Calculated properties

We ran PBEsol on SnPbTe2 (P4/mmm) and found that its volume per atom is 32.2 Å^3/atom. When the NbPS (001) surface (Immm) (slab thickness = 12.0 Å) is calculated with LDA, the work function φ is 5.43 eV. In experiments on CdSe (P63mc), the ionisation energy is 6.62 eV (photoemission). We ran PBE+D4 on the wurtzite cadmium(II) selenide (10-10) surface (slab thickness = 14.9 Å) and found that its E_vac − E_VBM is 5.66 eV. We ran r2SCAN+SOC on the PbSiGe2 (11-20) surface (P3m1) (slab thickness = 10.6 Å) and found that its DOS near E_F (about ±0.2 eV) is 0.308 states/eV per atom. When a vanadium atom occupying a Nb lattice site (site 1 of 2) in ordered Ta0.25Nb0.75Se2 (P2/m) (1 out of 6) is calculated with r2SCAN, the DOS near E_F (about ±0.4 eV) is 0.490 states/eV per atom, the spin polarization P close to the Fermi level is 33.71 %, the M_tot per cell is 5.728 μ_B and the largest single-site spin moment (m_max) is 2.022 μ_B. We ran revPBE on a film with its surfaces parallel to the (010) planes of BaScGeSi (approximately 8 Å thick, indexed in the ordered unit cell, with Al on the outermost Ge sites) and found that its DOS near E_F (about ±0.2 eV) is 0.850 states/eV per atom. We ran SevenNet-l3i5 (machine-learned potential) on an In atom occupying a Zn lattice site (In_Zn) (site 1 of 2) in CdZn2Te3 (P6_3mc) (1 out of 12) and found that its substitution energy is 0.27 eV. When the PdNiGeSi (100) surface (Pmn2_1) (slab thickness = 6.7 Å) is calculated with PBE, the nearest-neighbor distance averaged over all atoms is 2.338 Å, the film thickness measured between the outermost atomic centers is 5.043 Å and the shortest interatomic distance d_min is 2.218 Å. We ran PBE on the (100) surface of Pt2GeSi (Pmn21) (5.5 Å film) and found that its surface formation energy is 1.21 J m⁻². When Mg2Zn2Te3Se (R3m) is calculated with PBEsol (remark: doubtful), the static relative permittivity is 10.2. We ran PBE+rVV10L on the AuIn (110) surface (P4/mmm) (slab thickness = 10.7 Å) (remark: doubtful: it includes the strain energy of another functional's geometry) and found that its surface formation energy is 0.58 J m⁻². We ran revPBE on Ga6N5As (P3m1) (remark: doubtful: the average over energy may be far from the value at the Fermi level itself, and can even change the other way) and found that its DOS near E_F (about ±0.4 eV) is 0.122 states/eV per atom. We ran PBEsol on the L10 NiFe (110) surface (P4/mmm) (slab thickness = 10.7 Å) (remark: doubtful: it includes the strain energy of another functional's geometry) and found that its surface formation energy is 2.75 J m⁻². We ran PBEsol on the WMoC (11-20) surface (P3m1) (slab thickness = 4.5 Å) and found that its work function φ is 4.17 eV. We ran HSE03 on CrVO3 (R3c) (remark: not the ground state) and found that its largest single-site spin moment (m_max) is 2.967 μ_B. We ran SCAN on a film with its surfaces parallel to the (100) planes of zirconium oxide (ca. 8 Å thick, outermost oxygen exchanged for sulfur) and found that its E_vac − E_VBM is 6.87 eV. Experiment gives MgTe (P63mc) a band gap of 3.49 eV (β, wurtzite, direct). When wurtzite magnesium telluride is calculated with HSE06, the calculated smallest valence-to-conduction band gap at the same k-point is 3.244 eV. When the lithium gallium disulfide (11-20) surface (R3m) (slab thickness = 5.4 Å) is calculated with PBE, the electron affinity is 3.77 eV. We ran PBEsol on the Al2GeSiO7 (010) surface (Cm) (slab thickness = 11.8 Å) and found that its electron affinity is 4.22 eV. We ran LDA on a neutral In antisite on the P site (In_P) in zinc-blende indium monophosphide (F-43m) (supercell of 32 atoms, under indium-rich conditions) (remark: doubtful: it includes the strain energy of another functional's geometry) and found that its defect formation enthalpy ΔH_f is 1.89 eV. When a freestanding sheet of Mg2Sb2Se3S3 is calculated with PBE+D3 (remark: doubtful), the electron affinity is 4.84 eV. We ran PBE on a C atom occupying a N lattice site (C_N) (site 2 of 4) in ordered In0.75Ga0.25N (P3m1) (x_C = 6.25%) and found that its calculated E_LUMO − E_HOMO is 0.000 eV. We ran PBEsol on RuAs (Pnma) and found that its DOS near E_F (about ±0.2 eV) is 0.656 states/eV per atom. When MgPd5P (P4/mmm) is calculated with PBEsol (remark: doubtful), the DOS near E_F (about ±0.4 eV) is 0.325 states/eV per atom.